Computed values

Ni4CuAuIn6 [Immm, #71] / PET-OMat-S (machine-learned potential) / K0: 95 GPa
InAl3As3Sb [Cm, #8] / SevenNet-l3i5+D3(BJ) (machine-learned potential) / K0: 62 GPa
Ag4I3Br [Pm-3m, #221] / vdW-DF2 / K0: 32 GPa
YSc2AlN4 [P1, #1] / MACE-MPA-0 (machine-learned potential) / K0: 147 GPa
ScIn3N4 [Pm-3m, #221] / r2SCAN / K0: 192 GPa
Zn3HgCd4Te8 [C2] / PET-OMat-S (machine-learned potential) / K0: 37 GPa
Na4Br3F [Pm-3m, #221] / PET-MAD-S 1.6 (machine-learned potential) / K0: 25 GPa
Bi4Sb4Se5STe6 [Pm, #6] / PET-OMAD-S+D3(BJ) (machine-learned potential) / K0: 47 GPa
CuAlW2O8 [C2/c, #15] / PET-MAD-S 1.6 (machine-learned potential) / K0: 164 GPa
B2NP [R3m, #160] / PBE / K0: 213 GPa
Nb (niobium) / PBE / K0: 171 GPa [measured: bulk modulus 169 GPa (bcc)]
RuNiSi2 [P2_1, #4] / PBE / K0: 210 GPa
Cs3TlPb4Br12 [Pm] / PET-OMAD-S (machine-learned potential) / K0: 15 GPa
Tl2VCS [P-6m2] / PET-OMat-S (machine-learned potential) / K0: 62 GPa
Li4SiO4 (lithium orthosilicate) [Cmcm, #63] / rigid-ion Morse (force field) / K0: 120 GPa
Lu2TaNbO8 [P2, #3] / MACE-MPA-0 (machine-learned potential) / K0: 121 GPa
CaMgSe2 [P4/mmm, #123] / SevenNet-0 (machine-learned potential) / K0: 60 GPa
MnFeCo2P2 [Pmn2_1, #31] / SevenNet-l3i5 (machine-learned potential) / K0: 133 GPa
SiGe3 [P-4m2] / SevenNet-l3i5 (machine-learned potential) / K0: 72 GPa
AlGa5NP2As3 [Cm, #8] / PET-MAD-S 1.6 (machine-learned potential) / K0: 81 GPa
Zn2SeO [Cmmm] / SevenNet-l3i5 (machine-learned potential) / K0: 70 GPa
diamond cubic Si [Fd-3m] / r2SCAN / K0: 96 GPa [measured: bulk modulus 102 GPa (diamond structure, single crystal)]
Ge3C5 [P-43m, #215] / PBE / K0: 206 GPa
CdInGaSe4 [I-4, #82] / PBEsol / K0: 34 GPa